YPtSi2 in No. 63 by OFR2 => density of states within about 0.4 eV of the Fermi level 0.317 states/eV per atom
Zr3Ti3CN2 in No. 157, superlattice with a 1 + 1 repeat by HLE17 => density of states within about 0.4 eV of the Fermi level 0.735 states/eV per atom, spin polarisation near the Fermi level -15.98 %, largest spin moment on one atom 0.626 μB
BaCaHg2Ge2 in No. 187, superlattice with a 2 + 2 repeat by DFT-PBEsol (remark: doubtful) => density of states within about 0.4 eV of the Fermi level 0.288 states/eV per atom
LaAuInGa2 in Imm2 by SCAN+rVV10 => density of states within about 0.4 eV of the Fermi level 0.283 states/eV per atom
NiCuSn4 in No. 123 by DFT-PBEsol => density of states within about 0.4 eV of the Fermi level 0.398 states/eV per atom
TiAlRu in No. 47, superlattice with a 1 + 1 repeat by rev-vdW-DF2 => density of states within about 0.4 eV of the Fermi level 0.746 states/eV per atom
D03-ordered Fe3Al by DFT-PBEsol => density of states within about 0.4 eV of the Fermi level 1.047 states/eV per atom, spin polarisation near the Fermi level -18.39 %, largest spin moment on one atom 2.351 μB; vs experiment: ordered moment 2.14 μB (for Fe, Fe I site)
MgCo2In in No. 123 by DFT-r2SCAN => density of states within about 0.4 eV of the Fermi level 0.848 states/eV per atom
CoCuPtAl2 in No. 25, superlattice with a 1 + 1 repeat by DFT-PBEsol => density of states within about 0.4 eV of the Fermi level 0.569 states/eV per atom
TaIr5 in No. 12 by HISS => density of states within about 0.4 eV of the Fermi level 0.529 states/eV per atom
BaSr2Mg in P4mm by OFR2 => density of states within about 0.4 eV of the Fermi level 1.192 states/eV per atom
Mo2NiPt in No. 25, superlattice with a 1 + 1 repeat by DFT-PBEsol => density of states within about 0.4 eV of the Fermi level 0.753 states/eV per atom, shear modulus (Hill average) 125.2 GPa, Young's modulus (Hill average) 327.4 GPa, highest zone-centre vibration of the computed cell 240.6 cm⁻¹, Poisson's ratio (Hill average) 0.308, longitudinal speed of sound in a polycrystal 5.822 km/s
AlB2-type CrB2 by DFT-r2SCAN => density of states within about 0.4 eV of the Fermi level 0.399 states/eV per atom, spin polarisation near the Fermi level 62.32 %, largest spin moment on one atom 2.076 μB; vs experiment: ordered moment 0.5 μB (hexagonal C32 (AlB2-type), single crystal, for Cr, neutron scattering)
YLuGe2 in No. 51, superlattice with a 1 + 1 repeat by optB88-vdW (remark: doubtful: the cell isn't fully relaxed) => density of states within about 0.4 eV of the Fermi level 0.498 states/eV per atom
HfTiV4Mo2N4 in No. 31, superlattice with a 2 + 2 repeat by DFT-r2SCAN => density of states within about 0.4 eV of the Fermi level 0.603 states/eV per atom
Ta3Pt in No. 223 by TPSS => density of states within about 0.4 eV of the Fermi level 0.991 states/eV per atom
CoNi3Se2S2 in No. 111, superlattice with a 2 + 2 repeat by r2SCAN+rVV10 => density of states within about 0.4 eV of the Fermi level 0.679 states/eV per atom, spin polarisation near the Fermi level 27.70 %, largest spin moment on one atom 1.609 μB, orbital moment of the most magnetic element 0.044 μB
Y2PdAg in Fm-3m by LDA+SOC => density of states within about 0.4 eV of the Fermi level 0.740 states/eV per atom
CuPtAl3 in No. 13, superlattice with a 2 + 2 repeat by DFT-r2SCAN (remark: doubtful: the k-mesh, or the interpolation on it, may be too coarse) => density of states within about 0.4 eV of the Fermi level 0.174 states/eV per atom
L21 MnFe2Si by DFT (LDA) => density of states within about 0.4 eV of the Fermi level 0.905 states/eV per atom, largest spin moment on one atom 2.267 μB
NbCrN in P4/nmm by DFT (LDA) => density of states within about 0.4 eV of the Fermi level 0.393 states/eV per atom
TaWRh4Ni2 in No. 38, superlattice with a 3 + 3 repeat by DFT-r2SCAN => density of states within about 0.4 eV of the Fermi level 0.624 states/eV per atom
Li2YAg in No. 216 by MS2 => density of states within about 0.4 eV of the Fermi level 0.926 states/eV per atom
CoPt2NiAl4 in No. 47 by DFT-HSE06 => density of states within about 0.4 eV of the Fermi level 0.238 states/eV per atom, spin polarisation near the Fermi level 2.78 %, largest spin moment on one atom 1.524 μB
Ga2AlInO4 in No. 166, superlattice with a 1 + 1 repeat by DFT-PBEsol => density of states within about 0.4 eV of the Fermi level 0.075 states/eV per atom
NbIrNi4 in No. 216 by DFT-PBEsol => density of states within about 0.4 eV of the Fermi level 1.130 states/eV per atom
Co2HfSiGe in No. 107, superlattice with a 1 + 1 repeat by BEEF-vdW => density of states within about 0.4 eV of the Fermi level 0.631 states/eV per atom
BaGe2 in P-3m1 by WC => density of states within about 0.4 eV of the Fermi level 0.193 states/eV per atom
AgAuIn4 in No. 125, superlattice with a 1 + 1 repeat by r2SCAN-L (remark: doubtful) => density of states within about 0.4 eV of the Fermi level 0.353 states/eV per atom
NbSeS in No. 156, superlattice with a 2 + 2 repeat by DFT (LDA) => density of states within about 0.4 eV of the Fermi level 0.546 states/eV per atom
Nb2Mo2C3 in No. 160, superlattice with a 4 + 4 repeat by DFT (LDA) => density of states within about 0.4 eV of the Fermi level 0.410 states/eV per atom
Ti2CoRhCu2 in No. 12, superlattice with a 2 + 2 repeat by DFT-PBEsol => density of states within about 0.4 eV of the Fermi level 0.500 states/eV per atom